Computed values

CdTeMoO6 in P-421m; WC; computed Eg: 2.76 eV; vs observed: band gap 3.59 eV (tetragonal)
GaP in R-3m; HSE06@PBE; computed Eg: 1.47 eV; vs observed: GaP (F-43m): band gap 2.26 eV (300 K)
PtNi3 in Cmmm; DFT (LDA); computed Eg: 0.00 eV
Ge3Si3N8 in P-6; hybrid DFT (HSE06); computed Eg: 4.76 eV
TaW2(001) slab in Fmmm, thickness t = 20.4 Å; DFT (PBEsol); computed Eg: 0.00 eV
MgCd2Te3 in P3m1, (11-20) surface, 9.3 Å film; HSE06@PBE; computed Eg: 2.34 eV
GeSi2N4 in Cc; B3LYP; computed Eg: 5.42 eV
L10 PdPt(101) slab, thickness t = 11.2 Å; r²SCAN+D3(BJ)-ATM; computed Eg: 0.00 eV